{"compound": "lawrencite (ferrous chloride)", "method": "HSEsol", "optical dielectric constant": 3.19}
{"compound": "ferberite (iron tungstate)", "method": "r2SCAN+rVV10, corrected for spin-orbit coupling", "ΔHf [eV per atom]": -2.08, "lab value": "formation enthalpy -276 kcal/mol, or -1.99 eV/atom (298 K)"}
{"compound": "CdCl2-type NiI2", "space_group": "R-3m", "method": "vdW-DF2", "site-resolved spin magnetic moment of Ni [μ_B]": 1.28, "lab value": "ordered moment 1.6 μB (for Ni, at 4.2 K)"}
{"compound": "CsTi3Bi5", "space_group": "P6/mmm", "method": "HSE06+D3", "length of lattice vector a [angstrom]": 5.668, "c [angstrom]": 8.954}
{"compound": "full-Heusler Ru2MnGe", "method": "MS2", "length of lattice vector a [angstrom]": 5.936, "lab value": "a = 5.985 Å (L21, 298 K)"}
{"compound": "β-pyrochlore CsOs2O6", "method": "revTPSS", "volume [Å³ per atom]": 14.8}
{"compound": "filled skutterudite LaRu4P12", "method": "MS2", "ΔHf [eV per atom]": -0.68}
{"compound": "alpha-tungsten monoboride", "space_group": "I4_1/amd", "method": "BEEF-vdW", "C33 [GPa]": 573, "C44 [GPa]": 227, "C66 [GPa]": 254}
{"compound": "NbSbO4", "space_group": "Pna21", "method": "revPBE", "ΔHf [eV per atom]": -1.97}
{"compound": "Li2In2SiS6", "space_group": "Cc", "method": "r2SCAN", "energy required to separate the solid into free neutral atoms [eV per atom]": 3.79}
{"compound": "monoclinic gallium(III) sulfide", "space_group": "Cc", "method": "HSE06", "remark": "the highest polar mode's", "zone-center TO phonon frequency [cm-1]": 410, "lab value": "Ga2S3 (γ, F-43m): zone-centre TO phonon 9.45 THz (298 K, infrared reflectivity)"}
{"compound": "minium (red lead)", "method": "PBEsol", "length of lattice vector a [angstrom]": 8.844, "c [angstrom]": 6.679, "lab value": "a = 8.815, c = 6.565 Å (minium)"}